Computed values

With GW (G₀W₀@HSE06), we obtain for Be substituting for Ga in rhombohedral LaGaO3 (space group R-3c) (1 in 6) a calculated max. energy gap near E_F of 3.441 eV and a calculated HOMO-LUMO gap of 2.389 eV. As measured, undoped LaGaO3 (Pnma) has a band gap of 4.4 eV.
With PBEsol+U, we obtain for a Fe_{Ti} center in monoclinic Ba2TiO4 (1/4 substitution) (remark: doubtful) a calculated max. energy gap near E_F of 1.407 eV.
Calculations on a neutral H_{i} center in ordered Cd0.125Zn0.875Se0.125Te0.875 (space group Pm) (cell size N_atoms = 32) with hybrid DFT (HSE06) yield a calculated max. energy gap near E_F of 1.463 eV and a calculated HOMO-LUMO gap of 0.000 eV.
With hybrid DFT (HSE06), we obtain for RuSi7Ge8 (space group Cm) (dopants on nearby sites) a calculated max. energy gap near E_F of 0.413 eV and a calculated HOMO-LUMO gap of 0.413 eV.
Calculations on substitutional vanadium in hexagonal diamond Si (space group P63/mmc) (1/36 substitution) with MS-B86bl (remark: doubtful: the moment doesn't fit the electron count, so bands are partly filled on this k-mesh) yield a calculated max. energy gap near E_F of 0.625 eV and a calculated HOMO-LUMO gap of 0.000 eV. As measured, undoped Si (4-layer polytype, P63/mmc) has a band gap of 1.2 eV (optical transmission).
With DFT (r2SCAN), we obtain for a Bi_{Te} center in Ba2AgCuTe2F2 (space group P-4m2) (1/8 substitution) a calculated max. energy gap near E_F of 1.505 eV and a calculated HOMO-LUMO gap of 0.000 eV.
Calculations on a neutral Se vacancy (site 1 of 4) in Hf3ZrS2Se6 (space group Cm) (36-atom cell) with r2SCAN+rVV10 yield a calculated max. energy gap near E_F of 1.123 eV and a calculated HOMO-LUMO gap of 0.000 eV.
Calculations on CaV2O5 (space group Pmmn) with HSE03 (remark: not the ground state; doubtful) yield a calculated max. energy gap near E_F of 2.783 eV.
Calculations on a neutral Te_{Se} center in SrAg2SeTe (space group P3m1) (cell size N_atoms = 30) with GW (G₀W₀@r2SCAN) yield a calculated max. energy gap near E_F of 1.282 eV and a calculated HOMO-LUMO gap of 1.282 eV.
Calculations on a Ga_{Sn} center (next to 2 S and 4 Se) in ordered Sn0.75Ge0.25S0.75Se1.25 (space group Pm) (1/6 substitution) with HSE06+D3(BJ) (remark: doubtful) yield a calculated max. energy gap near E_F of 0.801 eV.
Calculations on a neutral Se vacancy (next to 1 Al) in a sheet of InAlSe3 (45-atom cell) with hybrid DFT (HSE06) yield a calculated max. energy gap near E_F of 2.114 eV and a calculated HOMO-LUMO gap of 2.114 eV.
With hybrid DFT (HSE06), we obtain for ordered Mg0.375Cd0.375Zn0.25Se (space group P-4) a calculated max. energy gap near E_F of 2.410 eV and a calculated HOMO-LUMO gap of 2.410 eV.